First-principles data

DFT (r2SCAN) run on Zn2TiO4 [Imma] finished: energy of formation = -2.34 eV per atom [measured: Zn2TiO4 (alloy, Fd-3m): formation enthalpy -1652 kJ/mol (298.15 K, critical compilation of thermochemical measurements)]